Calculated properties

| Formula | Symmetry | Case | Functional | Atomic volume [Å³/atom] | lab value |
|---|---|---|---|---|---|
| B1 potassium iodide | - | - | DFT (PBEsol) | 43 | volume = 44.09 Å³/atom (diffraction) |
| ordered Ta0.5Nb0.5W | P4/mmm | - | DFT (r2SCAN) | 17 | - |
| L12 Ag3Au | Pm-3m | - | PET-OMAD-S (machine-learned potential) | 17 | - |
| RuO2 (ruthenium dioxide) | P42/mnm | under an applied pressure of 3 GPa | optB88-vdW | 11 | RuO2 (P42/mnm) at ambient pressure: volume = 10.46 Å³/atom (diffraction) |
| Rh | Fm-3m | - | GFN1-xTB (tight binding) | 14 | volume = 13.75 Å³/atom (diffraction) |
| alpha-titanium | P63/mmc | (0001)-plane biaxial strain: -1.5% | PW91 | 17 | unstrained Ti (P63/mmc): volume = 17.64 Å³/atom (diffraction) |
| PtRhCu6 | P-6m2 | - | MACE-MPA-0 (machine-learned potential) | 13 | - |
| NaCl-type yttrium arsenide | - | - | DFT (LDA) | 23 | volume = 24.21 Å³/atom (diffraction) |
| beta-tin | I41/amd | under an applied pressure of 4 GPa | DFT (PBE) | 26 | Sn (I41/amd) at ambient pressure: volume = 27.05 Å³/atom (diffraction) |
| Ge (germanium) | - | - | MS2 | 23 | volume = 22.63 Å³/atom (diffraction) |
| NbO | Pm-3m | at 3 GPa | DFT (PBEsol) | 12 | NbO (Pm-3m) at ambient pressure: volume = 12.44 Å³/atom (diffraction) |
| LaCu2 | P6/mmm | at 7.5 GPa | optB88-vdW | 19 | LaCu2 (P6/mmm) at ambient pressure: volume = 20.76 Å³/atom (diffraction) |
| B2PN | P-4m2 | - | GFN1-xTB (tight binding) | 9 | - |
| GaSb (gallium antimonide) | - | uniaxial [001] strain of -2% | DFT (PBEsol) | 28 | - |
| ZrTaC2 | P4/mmm | - | DFT (PBE) | 12 | - |
| LaLuS2 | P4/mmm | - | r²SCAN+rVV10 | 22 | - |
| ordered Ta0.4Nb0.6 | R-3m | - | DFT (r2SCAN) | 18 | - |
| δ-titanium hydride | Fm-3m | under an applied pressure of 6 GPa | DFT (PBEsol) | 7 | TiH2 (Fm-3m) at ambient pressure: volume = 7.25 Å³/atom (diffraction) |
| InN (indium nitride) | - | - | r²SCAN+rVV10 | 16 | volume = 15.39 Å³/atom (diffraction) |
| alpha-lithium oxide | - | (001)-plane biaxial strain: -2% | rigid-ion Morse (force field) | 8 | unstrained Li2O (Fm-3m): volume = 8.22 Å³/atom (diffraction) |
| B2 MgPd | - | - | MACE-MPA-0 (machine-learned potential) | 16 | volume = 15.78 Å³/atom (diffraction) |
| LiI (lithium iodide) | Fm-3m | - | PET-OMAD-S (machine-learned potential) | 26 | volume = 27.00 Å³/atom (diffraction) |
| YNi2P2 | I4/mmm | - | DFT (LDA) | 13 | - |
| Na | R-3m | - | DFT (PBEsol) | 36 | Na (Im-3m): volume = 37.71 Å³/atom (5 K, diffraction) |